Compound  Space group  System  Method  Remark  Energy of formation [eV/atom]  lab value
rock-salt LaSb  Fm-3m  -  DFT-PBEsol  -  -1.26  formation enthalpy = -261.1 kJ/mol (300 K, direct-reaction isoperibol calorimetry)
Ag2HgI4  P-42m  -  DFT (LDA)  -  -0.64  -
mercury aluminum gallium sulfide HgAlGaS₄  I-4  -  DFT-PBEsol  -  -0.71  -
tin aluminum carbide SnAl₂C₂  P-3m1  -  DFT-PBE  doubtful: it includes the strain energy of another functional's geometry  0.37  -
yttrium gold germanide YAuGe  P6₃mc  -  r²SCAN+D3(BJ)-ATM+SOC  -  -0.97  -
RuO2  P42/mnm  -  r²SCAN+D3(BJ)  -  -1.19  formation enthalpy = -72.8 kcal/mol (298 K)
sodium beryllium oxide Na₂BeO₂  I4/mmm  -  DFT-PBE  doubtful: it includes the strain energy of another functional's geometry  -1.80  -
InBSb2  P-4m2  -  DFT (LDA)  -  0.38  -
VTaCN  P-6m2  -  DFT-r2SCAN  -  -0.83  -
Ga₃PBi₂  I-4m2  -  DFT (LDA)  doubtful: it includes the strain energy of another functional's geometry  -0.03  -
In₂SeS  R3m  -  DFT (LDA)  -  -0.56  -
Na4IF3  Pm-3m  -  DFT-PBEsol  -  -2.04  -
Hf3ScB8  P6/mmm  -  DFT-PBEsol  -  -1.06  -
LuAuGe  P63mc  -  DFT-r2SCAN  -  -0.83  -
tungsten niobium carbide WNbC₂  Pmm2  -  revPBE  doubtful: it includes the strain energy of another functional's geometry  -0.17  -
WSi2Ru  Fm-3m  -  DFT-PBE  -  -0.13  -
tantalum niobium nitride TaNbN₂  P-6m2  (1,1) superlattice  DFT-r2SCAN  -  -1.34  -
Mo₃Ag intermetallic  Pm-3n  -  DFT-r2SCAN  -  0.43  -
SrCa3  Pm-3m  -  DFT-PBEsol  -  0.01  -
CsIn intermetallic  Fd-3m  -  PET-OMat-S (machine-learned potential)  -  0.02  -
BeZn₂S₂Se  P3m1  -  DFT-PBEsol  -  -0.79  -
Hf₂CN  R-3m  -  DFT-r2SCAN  -  -1.59  -
calcium gallium carbide CaGaC  P4/nmm  -  DFT-PBEsol  -  0.34  -
scandium gold germanide ScAuGe  P6₃mc  -  PET-OMat-S (machine-learned potential)  -  -0.73  -
Nb4Al2CN  P-3m1  -  DFT (LDA)  -  -0.76  -
A15 Nb₃Sn  Pm-3n  -  SCAN  doubtful: it includes the strain energy of another functional's geometry  -0.26  NbSn0.3333 (alloy, Pm-3n): formation enthalpy = -21.59 kJ/mol (298 K, Knudsen effusion mass spectrometry at high temperature)
lanthanum ruthenium silicide LaRuSi  P4/nmm  -  DFT-PBEsol  -  -0.80  -
Nb₂CN  P-6m2  -  DFT-r2SCAN  -  -0.97  -
Hf₂CuAl intermetallic  Fm-3m  -  r²SCAN+SOC  doubtful: it includes the strain energy of another functional's geometry  -0.22  -
hafnium zirconium titanium nitride HfZrTi₂N₄  Cmmm  -  PET-OMat-S (machine-learned potential)  -  -1.76  -
ZrGeC₂  P3m1  -  DFT-PBEsol  -  0.24  -
TaRuCo₂ intermetallic  P4/mmm  -  DFT-PBEsol  -  -0.23  -